Relaxed structures from a DFT study of interstitial Pt in PbTiO3 (P4mm)

They can include metastable forms and reference structures, such as a clean host or a free molecule. Learned potentials proposed many of the starting structures, and made any amorphous part.

A periodic cell (O36Pb12PtTi12, charge +4), relaxed in r2SCAN with forces of up to 0.32 eV/Å left:
61
Lattice="7.6846 -3.8423 4.4826 3.8423 7.6846 -4.4826 -3.8423 7.6846 4.4826" pbc="T T T"
O 3.827 5.748 -2.888
O 5.757 5.66 -0.719
Pt 5.765 7.684 -0.651
O 1.958 5.959 -0.63
O 1.946 9.361 -0.608
O 1.889 1.957 -0.436
Pb 11.478 3.85 0.019
Pb 3.883 3.938 0.019
Pb 7.686 3.882 0.008
Pb 0.081 3.915 0.052
Pb 3.895 11.42 0.059
Pb 3.318 7.667 0.179
O 5.784 7.68 1.381
O 5.735 0.007 1.643
O 0.001 1.927 1.619
O 7.692 1.941 1.646
O 3.837 1.957 1.608
O 9.617 3.839 1.553
O 5.759 3.888 1.634
O 7.733 5.809 1.602
O 3.796 5.852 1.641
O 3.802 9.502 1.646
O 1.918 3.902 1.675
O 1.827 7.682 1.743
O 1.926 11.466 1.669
O 1.923 0.003 1.769
O -0.019 5.775 1.786
O -0.04 9.596 1.768
Ti 1.949 2.034 1.928
Ti 1.927 13.319 1.883
Ti 5.78 1.933 2.009
Ti 5.784 5.763 2.033
Ti 9.612 1.934 2.062
Ti 9.639 5.68 2.092
Ti 5.779 9.585 2.077
Ti 1.884 5.744 2.244
Ti 1.863 9.623 2.218
Ti -1.894 5.81 2.304
Ti -1.941 9.632 2.269
O 5.743 1.848 3.815
O 1.938 2.031 3.799
O 5.792 5.862 3.783
O 5.785 9.426 3.821
O 5.739 -1.772 3.855
O 1.94 5.71 3.994
O 1.913 9.647 3.97
O -1.929 5.775 4.074
Pb 7.585 7.614 4.525
Pb 0.069 7.69 4.545
Pb 4.398 0.059 4.585
Pb 3.873 3.827 4.61
Pb 7.508 3.85 4.605
Pb 3.896 7.662 4.557
O 0.003 5.725 6.102
O 5.83 0.008 6.207
O 3.9 1.854 6.159
O 1.921 3.793 6.194
O 3.85 5.753 6.207
O 5.749 7.683 6.224
O 5.732 3.845 6.301
Ti 1.925 5.782 6.542

A periodic cell (O36Pb12PtTi12, charge +2), relaxed in r2SCAN with forces of up to 0.11 eV/Å left:
61
Lattice="7.6846 -3.8423 4.4826 3.8423 7.6846 -4.4826 -3.8423 7.6846 4.4826" pbc="T T T"
O 3.837 5.66 -2.66
Pt 3.844 7.674 -2.618
Ti 5.828 5.684 -2.296
O 1.897 1.919 -0.658
O 1.84 5.67 -0.541
O 5.841 5.67 -0.542
O 1.845 9.671 -0.521
Pb -0.006 11.569 0.025
Pb 0.004 3.821 0.062
Pb 7.672 3.839 0.053
Pb 3.85 3.851 0.108
Pb 0.009 7.673 0.09
Pb 7.677 7.675 0.072
Pb 3.832 11.511 0.065
Pb 3.813 7.646 0.293
O 5.747 0.025 1.624
O 3.842 1.935 1.712
O 7.675 1.898 1.671
O 5.776 3.837 1.717
O 0.008 5.737 1.702
O 7.682 5.759 1.697
O 5.778 7.666 1.706
O 0.008 9.628 1.677
O 3.831 9.611 1.703
O 1.936 11.529 1.68
O 2.015 0.006 1.816
O 0.001 2 1.83
O 1.921 3.842 1.753
O 9.514 3.842 1.824
O 3.837 5.74 1.764
O 1.896 7.679 1.754
Ti 5.769 1.923 2.144
Ti 1.896 9.622 2.144
Ti 5.751 9.595 2.057
Ti 9.518 1.846 2.19
Ti 1.996 1.997 2.236
Ti 5.772 5.738 2.175
Ti 1.896 5.759 2.198
Ti 9.519 5.833 2.211
O 5.811 -1.952 3.792
O 5.836 9.675 3.825
O 5.807 1.879 3.904
O -1.961 5.8 3.852
O 5.814 5.77 3.935
O 1.901 9.654 3.904
O 1.973 1.949 3.991
O 1.892 5.78 3.96
Pb 3.866 3.855 4.496
Pb -0.044 7.723 4.512
Pb 3.815 7.699 4.525
O 3.86 1.931 6.124
O 5.764 3.847 6.148
O 1.943 3.853 6.12
O -0.013 5.755 6.131
O 3.848 5.766 6.107
O 5.743 7.7 6.123
O 5.745 -0.01 6.17
Ti 1.891 5.818 6.503
Ti 5.803 5.803 6.537
Ti 5.793 1.905 6.57
Pb 3.803 3.888 8.09

A periodic cell (O36Pb12PtTi12, charge +5, atomic moments summing to 0.9 μB), relaxed in r2SCAN with forces of up to 0.26 eV/Å left:
61
Lattice="7.6846 -3.8423 4.4826 3.8423 7.6846 -4.4826 -3.8423 7.6846 4.4826" pbc="T T T"
O 3.826 5.764 -2.906
O 5.758 5.667 -0.749
Pt 5.779 7.685 -0.693
O 1.996 6.005 -0.631
O 1.984 9.31 -0.592
O 1.884 1.962 -0.436
Pb 11.475 3.843 0.006
Pb 0.069 3.923 0.033
Pb 3.888 3.942 0.004
Pb 7.67 3.875 0.004
Pb 3.903 11.412 0.049
Pb 3.337 7.658 0.247
O 5.785 7.678 1.355
O 9.602 3.85 1.531
O 5.734 0.008 1.6
O 0.009 1.916 1.612
O 3.844 1.963 1.586
O 3.8 5.877 1.637
O 7.747 5.851 1.59
O 3.803 9.473 1.634
O 7.687 1.945 1.661
O 1.93 3.914 1.667
O 5.766 3.896 1.662
O 1.93 11.454 1.654
O 1.942 0.004 1.763
O -0.019 5.776 1.801
O 1.812 7.677 1.78
O -0.049 9.589 1.763
Ti 1.957 2.053 1.908
Ti 1.925 13.304 1.851
Ti 5.767 1.916 2.004
Ti 5.786 5.766 2.039
Ti 9.614 1.944 2.058
Ti 9.677 5.664 2.106
Ti 5.774 9.58 2.076
Ti 1.841 9.62 2.224
Ti 1.872 5.739 2.263
Ti -1.882 5.814 2.315
O 5.695 -1.675 3.847
O 5.687 1.751 3.818
O 1.953 2.03 3.776
O 5.798 5.872 3.788
O 5.789 9.423 3.821
O 1.945 5.689 4.012
O 1.907 9.667 3.974
O -1.936 5.788 4.082
Pb 7.574 7.608 4.526
Pb 0.058 7.698 4.528
Pb 3.868 3.83 4.607
Pb 7.512 3.852 4.621
Pb 3.898 7.667 4.56
Pb 4.384 0.04 4.692
O 3.904 1.811 6.139
O 0.005 5.716 6.081
O 1.932 3.783 6.219
O 3.841 5.761 6.214
O 5.754 7.694 6.242
O 5.861 0 6.252
O 5.716 3.838 6.309
Ti 1.907 5.8 6.524
Ti 5.729 5.794 6.754

A periodic cell (O36Pb12PtTi12, charge +3, atomic moments summing to 0.9 μB), relaxed in r2SCAN with forces of up to 0.38 eV/Å left:
61
Lattice="7.6846 -3.8423 4.4826 3.8423 7.6846 -4.4826 -3.8423 7.6846 4.4826" pbc="T T T"
O 3.834 5.668 -2.633
Pt 3.843 7.681 -2.581
Ti 5.845 5.675 -2.293
O 1.839 1.866 -0.625
O 1.829 5.673 -0.516
O 5.85 5.654 -0.54
O 1.825 9.681 -0.51
Pb 3.828 11.521 0.047
Pb -0.023 11.569 0.033
Pb -0.001 3.816 0.071
Pb 3.862 3.846 0.089
Pb 7.675 3.821 0.052
Pb -0.007 7.677 0.077
Pb 7.695 7.678 0.058
Pb 3.83 7.651 0.308
O 5.757 7.666 1.626
O 3.836 9.594 1.6
O 5.762 0.021 1.651
O 3.85 1.921 1.708
O 7.674 1.909 1.681
O 5.761 3.831 1.706
O 0.005 5.763 1.725
O 3.842 5.763 1.656
O 7.679 5.764 1.69
O 1.935 7.681 1.653
O -0.003 9.604 1.702
O 1.941 11.524 1.672
O 1.934 3.848 1.752
O 2.012 0.004 1.856
O 0.003 2.004 1.869
O 9.517 3.843 1.853
Ti 5.758 9.6 2.023
Ti 5.781 5.726 2.137
Ti 1.888 9.621 2.107
Ti 9.505 1.835 2.216
Ti 5.771 1.917 2.166
Ti 2.016 2.005 2.24
Ti 1.892 5.762 2.159
Ti 9.511 5.846 2.223
O 5.839 -1.975 3.823
O 5.836 9.678 3.796
O 5.797 1.891 3.925
O -1.998 5.834 3.872
O 1.938 5.823 3.921
O 5.784 5.78 3.897
O 1.945 9.611 3.865
O 2.002 1.967 3.998
Pb 3.877 3.876 4.473
Pb -0.031 7.72 4.517
Pb 3.807 7.695 4.518
O 3.851 1.94 6.148
O 1.956 3.855 6.147
O 3.842 5.739 6.143
O -0.001 5.76 6.135
O 5.744 0.002 6.194
O 5.722 3.849 6.173
O 5.741 7.69 6.158
Ti 1.896 5.822 6.532
Ti 5.791 1.913 6.589
Ti 5.791 5.794 6.573
Pb 3.777 3.871 8.131

A periodic cell (O36Pb12PtTi12, charge +3, atomic moments summing to 0.9 μB), relaxed in r2SCAN with forces of up to 0.36 eV/Å left:
61
Lattice="7.6846 -3.8423 4.4826 3.8423 7.6846 -4.4826 -3.8423 7.6846 4.4826" pbc="T T T"
Pb 3.833 7.625 -4.418
O 3.834 5.835 -2.613
Ti 5.852 5.827 -2.248
O 1.828 9.671 -0.628
O 1.831 1.816 -0.514
O 1.806 5.817 -0.518
O 5.837 5.794 -0.49
Pb 7.687 3.815 0.049
Pb 3.828 7.658 0.035
Pb 3.808 11.536 0.031
Pb -0.021 3.821 0.07
Pb 3.819 3.784 0.297
O 3.835 1.899 1.647
O 1.929 3.821 1.643
O 5.744 3.803 1.62
O 3.826 5.735 1.583
O 5.783 7.681 1.647
O 3.832 9.586 1.643
O 1.927 -0.014 1.746
O 5.751 -0.034 1.705
O -0.005 1.902 1.718
O 7.667 1.903 1.681
O 9.575 3.823 1.701
O -0.013 5.739 1.7
O 7.681 5.768 1.66
O 1.927 7.663 1.66
O -0.019 9.495 1.838
Pt -0.01 11.511 1.897
O 2 11.513 1.851
Ti 5.748 5.736 2.008
Ti 1.882 1.9 2.145
Ti 5.772 1.864 2.134
Ti 9.625 5.732 2.087
Ti 1.881 5.758 2.096
Ti 5.735 9.639 2.05
Ti 9.499 1.981 2.215
Ti 1.994 9.494 2.176
Pb 7.626 7.668 3.644
O 5.82 5.819 3.781
O 5.826 9.538 3.821
O 5.782 -1.977 3.925
O 5.78 1.92 3.893
O 1.932 1.96 3.908
O -2.021 5.68 3.857
O 1.949 5.753 3.854
O 1.997 9.472 3.931
Pb 3.866 0.019 4.466
Pb 3.796 3.832 4.514
Pb 7.649 3.852 4.512
Pb 3.829 7.63 4.531
Pb 0.016 7.666 4.566
O 3.835 1.882 6.136
O 1.912 3.843 6.126
O 5.712 -0.012 6.166
O 5.735 3.828 6.161
O 0.001 5.742 6.186
O 3.824 5.728 6.167
O 5.665 7.663 6.33
Ti 5.78 1.931 6.573
Ti 1.92 5.736 6.649
Ti 5.655 5.656 6.7

A periodic cell (O69Pb23PtTi23, charge +4), relaxed in r2SCAN with forces of up to 0.14 eV/Å left:
116
Lattice="-11.5269 3.8423 0 0 -11.5269 4.4826 -3.8423 7.6846 8.9651" pbc="T T T"
Pb -0.054 0.02 0.077
O -1.912 0.003 1.628
O -11.53 1.903 1.636
O -7.679 1.893 1.636
O -3.851 -1.926 1.701
O -9.604 -0.055 1.659
O -5.764 -0.02 1.704
O -3.848 1.907 1.69
O -9.609 3.842 1.802
Ti -9.606 1.776 1.919
Ti -1.927 -1.922 2.059
Ti -5.762 1.912 2.08
Ti -1.917 1.913 2.074
Ti -9.607 -1.976 2.162
Ti -5.763 -1.941 2.177
O -9.612 1.803 3.795
O -9.618 5.866 3.817
O -1.934 -5.772 3.937
O -9.598 -1.882 3.92
O -5.765 -1.919 3.942
O -1.883 -1.766 3.86
O -1.88 1.771 3.874
O -5.801 2.016 3.879
Pt -9.623 3.833 3.85
O -5.741 -5.749 3.989
O -9.599 -5.766 4.063
Pb -7.605 -7.686 4.557
Pb -3.817 -7.674 4.581
Pb -11.581 -3.756 4.555
Pb -7.631 -3.757 4.569
Pb -3.85 -3.85 4.62
Pb -11.56 0.012 4.582
Pb -7.707 0.002 4.6
Pb -3.996 -0.022 4.618
Pb -12.095 3.833 4.636
Pb -7.118 3.833 4.613
Pb -3.683 3.864 4.654
O -9.613 3.829 5.889
O -5.783 -7.695 6.146
O -11.533 -5.747 6.123
O -7.686 -5.749 6.144
O -11.581 1.99 6.135
O -11.575 5.675 6.144
O -1.933 -7.686 6.22
O -3.848 -5.756 6.191
O -9.614 -3.786 6.163
O -5.776 -3.846 6.223
O -1.93 -3.842 6.206
O -11.537 -1.9 6.196
O -7.695 -1.901 6.22
O -3.864 -1.927 6.223
O -9.621 0.042 6.18
O -5.78 -0.006 6.242
O -2.02 -0.014 6.208
O -7.658 1.981 6.165
O -5.681 3.829 6.211
O -7.647 5.679 6.153
O -3.847 1.916 6.263
O -3.82 5.743 6.281
O -13.43 7.675 6.286
Ti -9.598 -5.62 6.425
Ti -5.756 -5.771 6.579
Ti -9.619 1.926 6.578
Ti -9.605 5.741 6.556
Ti -1.922 -5.773 6.663
Ti -1.974 -1.994 6.707
Ti -9.62 -1.87 6.659
Ti -5.782 -1.948 6.707
Ti -5.755 1.854 6.725
Ti -13.482 5.788 6.735
Ti -5.737 5.8 6.725
O -9.633 2.019 8.321
O -9.624 5.634 8.302
O -5.782 -5.905 8.374
O -13.46 -1.927 8.424
O -9.632 -1.929 8.415
O -5.775 -1.954 8.463
O -13.477 1.85 8.459
O -5.774 1.888 8.476
O -13.453 5.72 8.48
O -5.777 5.758 8.48
O -13.427 9.6 8.549
Pb -11.46 7.594 9.047
Pb -11.518 -3.837 9.107
Pb -7.662 -3.843 9.098
Pb -7.701 -0.018 9.134
Pb -11.533 3.789 9.12
Pb -7.735 3.812 9.093
Pb -3.912 3.752 9.072
Pb -7.709 7.673 9.063
Pb -3.804 -3.851 9.174
Pb -3.851 -0.057 9.156
Pb -11.544 -0.015 9.161
O -9.62 -3.889 10.673
O -5.773 -3.87 10.744
O -7.695 -1.958 10.694
O -11.536 -1.942 10.735
O -9.612 -0.009 10.726
O -5.78 -0.024 10.718
O -7.703 1.907 10.698
O -3.853 1.898 10.703
O -9.609 3.825 10.702
O -5.768 3.838 10.708
O -11.517 5.739 10.683
O -3.837 -1.959 10.767
O -13.441 -0.021 10.79
O -11.533 1.902 10.758
O -13.458 3.797 10.762
Ti -5.781 1.915 11.137
Ti -9.604 -1.93 11.151
Ti -5.773 -1.921 11.17
Ti -9.604 1.92 11.189
Ti -13.429 -1.917 11.259
Ti -13.441 1.906 11.251
O -9.6 -1.942 12.911
O -5.79 -1.917 12.934

A periodic cell (O69Pb23PtTi23, charge +2), relaxed in r2SCAN with forces of up to 0.12 eV/Å left:
116
Lattice="-11.5269 3.8423 0 0 -11.5269 4.4826 -3.8423 7.6846 8.9651" pbc="T T T"
O -5.748 0.003 1.647
O -3.852 -1.926 1.657
O -9.593 -0.005 1.651
O -7.675 1.907 1.653
O -3.849 1.94 1.656
O -2.012 0.003 1.788
O -11.529 1.827 1.794
Pt -11.524 3.841 1.827
O -9.511 3.841 1.782
Ti -9.611 -1.922 2.1
Ti -5.777 -1.915 2.113
Ti -5.766 1.918 2.115
Ti -2.008 -1.998 2.176
Ti -9.525 1.835 2.166
Ti -2.002 2.002 2.174
O -9.632 -5.792 3.798
O -5.774 -5.782 3.864
O -1.901 -5.777 3.868
O -1.996 -1.988 3.927
O -9.62 -1.939 3.861
O -5.767 -1.928 3.873
O -9.537 1.849 3.916
O -5.767 1.911 3.872
O -1.989 1.981 3.923
O -9.542 5.825 3.92
Pb -7.662 -7.676 4.516
Pb -3.863 -7.655 4.541
Pb -11.524 -3.815 4.517
Pb -3.858 -3.852 4.59
Pb -7.653 -3.819 4.551
Pb -11.53 -0.01 4.583
Pb -7.668 -0.019 4.583
Pb -3.859 -0.013 4.592
Pb -7.698 3.811 4.565
Pb -3.86 3.834 4.557
Pb -11.535 3.833 4.756
O -5.777 -7.689 6.133
O -1.927 -7.679 6.138
O -7.673 -5.757 6.138
O -9.591 -3.836 6.139
O -11.524 -1.937 6.14
O -5.776 3.829 6.141
O -7.691 5.77 6.145
O -13.452 7.678 6.145
O -3.841 -5.78 6.162
O -5.767 -3.85 6.171
O -1.927 -3.853 6.182
O -7.682 -1.931 6.158
O -3.85 -1.938 6.188
O -9.602 -0.008 6.17
O -5.757 -0.008 6.172
O -11.528 1.902 6.199
O -7.68 1.906 6.171
O -3.852 1.929 6.167
O -13.468 3.838 6.201
O -9.59 3.84 6.189
O -11.529 5.775 6.19
O -11.525 -5.673 6.266
Ti -5.797 5.733 6.532
Ti -5.753 -5.776 6.614
Ti -1.91 -5.761 6.612
Ti -9.604 -1.911 6.607
Ti -5.769 -1.925 6.629
Ti -1.937 -1.937 6.637
Ti -9.588 1.905 6.622
Ti -5.765 1.911 6.616
Ti -13.472 5.777 6.619
Ti -9.595 5.787 6.606
Ti -9.521 -5.682 6.653
O -5.719 5.812 8.299
O -13.482 9.643 8.305
O -5.775 -5.784 8.373
O -13.432 -1.941 8.37
O -9.612 -1.93 8.364
O -5.771 -1.921 8.39
O -13.453 1.909 8.395
O -9.581 1.916 8.382
O -5.753 1.94 8.375
O -13.475 5.799 8.377
O -9.584 5.798 8.368
Pb -3.837 -3.842 8.945
Pb -11.51 -3.851 9.04
Pb -7.685 -3.825 9.03
Pb -11.508 0.001 9.02
Pb -7.707 0.028 9.021
Pb -3.838 0.026 9.008
Pb -7.705 3.828 9.029
Pb -3.846 3.836 8.998
Pb -11.5 3.867 9.028
Pb -11.504 7.67 9.017
Pb -7.709 7.688 9.003
O -3.839 -5.749 10.605
O -9.595 -3.833 10.643
O -5.744 -3.841 10.597
O -11.514 -1.926 10.613
O -7.694 -1.907 10.613
O -3.837 -1.927 10.585
O -13.453 -0.001 10.596
O -9.609 0.005 10.623
O -5.759 0.021 10.603
O -11.509 1.932 10.594
O -7.681 1.925 10.624
O -3.842 1.937 10.615
O -5.777 3.841 10.623
O -13.443 3.861 10.59
O -9.604 3.85 10.616
O -11.525 5.773 10.616
Ti -13.414 -1.952 11.021
Ti -5.794 -1.873 10.995
Ti -13.405 1.96 10.995
Ti -9.604 -1.913 11.073
Ti -9.593 1.926 11.066
Ti -5.756 1.924 11.072
Pb -3.855 -3.816 12.525
O -5.712 -1.955 12.763
O -9.603 -1.913 12.836

A periodic cell (O69Pb23PtTi23, charge +3, atomic moments summing to 0.9 μB), relaxed in r2SCAN with forces of up to 0.12 eV/Å left:
116
Lattice="-11.5269 3.8423 0 0 -11.5269 4.4826 -3.8423 7.6846 8.9651" pbc="T T T"
Pb -0.071 0.024 0.103
O -7.677 1.887 1.644
O -3.864 -1.934 1.677
O -9.607 -0.053 1.652
O -5.759 -0.027 1.677
O -1.921 0.007 1.683
O -11.537 1.901 1.652
O -3.854 1.917 1.658
O -9.608 3.846 1.762
Ti -9.611 1.78 1.923
Ti -1.949 -1.942 2.064
Ti -5.757 1.899 2.085
Ti -1.939 1.942 2.081
Ti -9.611 -1.971 2.156
Ti -5.768 -1.941 2.168
O -9.609 1.803 3.791
Pt -9.614 3.838 3.809
O -9.616 5.875 3.812
O -1.935 -5.762 3.923
O -9.604 -1.884 3.912
O -5.761 -1.904 3.933
O -1.952 -1.892 3.855
O -5.749 1.92 3.875
O -1.957 1.906 3.872
O -5.757 -5.763 3.985
O -9.603 -5.756 4.056
Pb -7.605 -7.68 4.58
Pb -3.832 -7.66 4.576
Pb -11.584 -3.751 4.553
Pb -7.637 -3.754 4.573
Pb -3.836 -3.819 4.609
Pb -11.569 0.022 4.586
Pb -7.706 0.015 4.609
Pb -4.008 -0.006 4.634
Pb -12.145 3.833 4.574
Pb -7.08 3.841 4.584
Pb -3.677 3.854 4.665
O -9.617 3.834 5.866
O -11.54 -5.737 6.137
O -7.687 -5.74 6.149
O -5.789 -7.691 6.187
O -1.941 -7.668 6.184
O -3.849 -5.752 6.177
O -9.618 -3.778 6.154
O -5.784 -3.834 6.204
O -1.94 -3.843 6.207
O -11.541 -1.896 6.194
O -7.698 -1.898 6.22
O -3.868 -1.94 6.233
O -9.622 0.046 6.181
O -5.772 -0.008 6.243
O -11.587 1.967 6.153
O -7.654 1.966 6.181
O -11.584 5.709 6.166
O -7.645 5.702 6.171
O -2.031 -0.015 6.272
O -3.852 1.915 6.261
O -5.668 3.837 6.29
O -13.453 7.684 6.289
Ti -9.604 -5.616 6.43
Ti -9.615 5.732 6.549
Ti -5.747 -5.747 6.587
Ti -9.629 1.943 6.566
Ti -1.93 -5.759 6.657
Ti -1.963 -1.978 6.719
Ti -9.623 -1.864 6.657
Ti -5.779 -1.943 6.707
Ti -5.763 1.869 6.738
Ti -13.477 5.774 6.743
Ti -5.748 5.796 6.739
O -9.638 2.04 8.311
O -9.63 5.62 8.296
O -5.741 -5.8 8.374
O -13.47 -1.932 8.42
O -9.636 -1.92 8.412
O -5.777 -1.953 8.465
O -13.467 1.851 8.472
O -5.777 1.872 8.491
O -13.455 5.729 8.492
O -5.782 5.781 8.496
O -13.432 9.597 8.553
Pb -11.466 7.598 9.04
Pb -7.662 -3.851 9.104
Pb -11.531 -3.839 9.116
Pb -7.708 -0.023 9.131
Pb -11.536 3.789 9.113
Pb -7.75 3.804 9.076
Pb -3.914 3.758 9.065
Pb -7.706 7.675 9.058
Pb -3.819 -3.861 9.171
Pb -3.851 -0.059 9.152
Pb -11.553 -0.016 9.161
O -9.62 -3.886 10.676
O -5.773 -3.859 10.744
O -11.543 -1.944 10.735
O -7.699 -1.95 10.696
O -9.621 -0.009 10.717
O -5.785 -0.025 10.712
O -7.713 1.903 10.694
O -3.855 1.897 10.696
O -9.614 3.824 10.701
O -5.776 3.825 10.674
O -11.52 5.743 10.678
O -3.821 -5.755 10.777
O -3.838 -1.951 10.768
O -13.433 -0.017 10.792
O -11.535 1.906 10.752
O -13.459 3.801 10.756
Ti -9.61 -1.931 11.146
Ti -5.786 1.913 11.124
Ti -5.775 -1.925 11.168
Ti -13.446 1.907 11.245
Ti -9.613 1.918 11.188
Ti -13.44 -1.914 11.263
O -9.607 -1.936 12.906
O -5.791 -1.92 12.932

A periodic cell (O69Pb23PtTi23, charge +5, atomic moments summing to 0.9 μB), relaxed in r2SCAN with forces of up to 0.16 eV/Å left:
116
Lattice="-11.5269 3.8423 0 0 -11.5269 4.4826 -3.8423 7.6846 8.9651" pbc="T T T"
Pb -0.057 0.026 0.086
O -1.915 0.007 1.629
O -11.531 1.907 1.642
O -7.677 1.898 1.633
O -3.85 -1.923 1.713
O -9.602 -0.054 1.656
O -5.763 -0.014 1.721
O -3.85 1.913 1.703
O -1.926 -3.842 1.754
O -9.606 3.845 1.797
Ti -9.607 1.773 1.909
Ti -1.927 -1.917 2.066
Ti -5.771 1.921 2.085
Ti -1.918 1.913 2.084
Ti -9.607 -1.972 2.169
Ti -5.76 -1.935 2.192
O -9.606 1.806 3.788
Pt -9.62 3.834 3.835
O -9.618 5.864 3.81
O -1.935 -5.767 3.947
O -9.599 -1.869 3.927
O -1.889 -1.749 3.869
O -1.877 1.759 3.884
O -5.816 2.051 3.885
O -5.736 -5.743 4.002
O -5.759 -1.917 3.959
O -9.604 -5.766 4.07
Pb -7.608 -7.683 4.556
Pb -3.815 -7.679 4.593
Pb -3.853 -3.856 4.641
Pb -11.588 -3.748 4.564
Pb -7.631 -3.75 4.576
Pb -11.562 0.011 4.588
Pb -7.709 0.003 4.609
Pb -3.995 -0.028 4.631
Pb -12.088 3.834 4.66
Pb -7.132 3.827 4.664
Pb -3.686 3.867 4.661
O -9.617 3.83 5.877
O -5.784 -7.691 6.129
O -11.536 -5.746 6.125
O -7.686 -5.745 6.141
O -11.584 1.998 6.146
O -11.575 5.666 6.147
O -1.931 -7.682 6.228
O -3.851 -5.755 6.204
O -9.618 -3.779 6.163
O -5.775 -3.847 6.235
O -1.932 -3.838 6.21
O -11.538 -1.887 6.203
O -7.696 -1.9 6.227
O -3.868 -1.92 6.229
O -5.791 -0.001 6.25
O -2.028 -0.014 6.222
O -9.616 0.053 6.185
O -7.658 2.002 6.163
O -5.669 3.83 6.232
O -7.646 5.662 6.155
O -9.617 7.629 6.193
O -3.849 1.913 6.286
O -3.818 5.744 6.286
O -13.426 7.672 6.295
Ti -9.6 -5.611 6.418
Ti -5.764 -5.779 6.584
Ti -9.624 1.935 6.581
Ti -9.608 5.735 6.557
Ti -1.924 -5.773 6.671
Ti -1.982 -1.993 6.721
Ti -9.621 -1.865 6.663
Ti -5.786 -1.948 6.714
Ti -5.745 1.854 6.744
Ti -13.483 5.787 6.748
Ti -5.73 5.802 6.735
O -9.627 2.034 8.326
O -9.626 5.623 8.304
O -5.791 -5.945 8.381
O -13.463 -1.93 8.435
O -9.633 -1.931 8.421
O -5.776 -1.955 8.472
O -13.487 1.841 8.474
O -5.783 1.884 8.495
O -13.442 5.719 8.493
O -5.779 5.764 8.49
O -13.425 9.598 8.553
Pb -11.52 -3.832 9.118
Pb -7.668 -3.842 9.102
Pb -7.699 -0.017 9.148
Pb -11.53 3.794 9.135
Pb -7.739 3.817 9.113
Pb -3.917 3.752 9.08
Pb -11.455 7.591 9.057
Pb -7.712 7.68 9.076
Pb -3.799 -3.847 9.188
Pb -3.853 -0.053 9.169
Pb -11.544 -0.011 9.174
O -5.777 -3.874 10.743
O -7.696 -1.96 10.699
O -11.535 -1.944 10.74
O -9.613 -0.009 10.736
O -5.781 -0.024 10.727
O -7.704 1.909 10.708
O -3.854 1.9 10.713
O -9.61 3.828 10.712
O -11.514 5.741 10.696
O -3.838 -1.963 10.77
O -13.439 -0.021 10.795
O -11.532 1.903 10.77
O -13.46 3.799 10.771
Ti -5.782 1.92 11.145
Ti -9.603 -1.93 11.156
Ti -5.775 -1.921 11.173
Ti -9.603 1.924 11.201
Ti -13.427 -1.916 11.264
Ti -13.44 1.91 11.257
O -9.599 -1.944 12.917
O -5.79 -1.921 12.938

A periodic cell (O36Pb12PtTi12, charge +4), relaxed in r2SCAN with forces of up to 0.54 eV/Å left:
61
Lattice="7.6846 -3.8423 4.4826 3.8423 7.6846 -4.4826 -3.8423 7.6846 4.4826" pbc="T T T"
O 3.837 6.11 -2.644
Pt 4.672 7.703 -1.628
O 5.768 6.124 -0.933
O 1.835 5.868 -0.534
O 1.841 9.566 -0.481
O 1.864 2.094 -0.44
Pb 3.967 4.101 -0.07
Pb 7.702 3.91 0.072
Pb 7.692 7.684 0.055
Pb -0.089 7.667 0.17
Pb 3.586 7.696 0.612
O 2.046 0.006 1.226
O 3.909 2.028 1.522
O 5.728 0.015 1.635
O 5.777 3.938 1.645
O 7.674 1.924 1.651
Ti 2.1 2.062 1.676
O 1.844 3.869 1.7
O 9.424 3.896 1.651
O 3.795 5.772 1.727
O 7.648 5.892 1.749
O 5.647 7.693 1.746
O 3.807 9.628 1.738
O 1.81 11.532 1.74
Ti 2.11 13.345 1.682
O 0.002 1.622 1.837
O -0.03 5.787 1.807
O -0.036 9.588 1.824
O 1.884 7.694 1.901
Ti 5.803 1.981 2.051
Ti 9.568 2.013 2.177
Ti 1.854 5.692 2.245
Ti 9.555 5.746 2.229
Ti 5.794 5.775 2.225
Ti 5.81 9.593 2.223
Ti 1.859 9.695 2.231
Ti -1.931 5.697 2.296
Ti -1.925 9.663 2.266
O 1.932 1.601 3.544
O 5.776 -1.916 3.811
O 5.807 1.95 3.827
O 1.936 5.665 3.994
O 5.799 5.742 3.993
O 5.787 9.644 3.98
O 1.923 9.704 3.978
O -1.956 5.579 4.07
Pb 0.192 3.617 4.423
Pb 0.229 7.714 4.379
Pb 7.542 0.169 4.467
Pb 7.615 7.549 4.532
Pb 3.929 7.715 4.62
Pb 3.96 3.821 4.66
O 0.073 5.647 6.033
O 5.891 -0.05 6.239
O 1.994 3.768 6.152
O 3.888 5.796 6.19
O 5.826 7.756 6.248
O 3.865 1.8 6.267
O 5.698 3.824 6.382
Ti 1.966 5.78 6.529
Pb 3.677 3.911 8.785
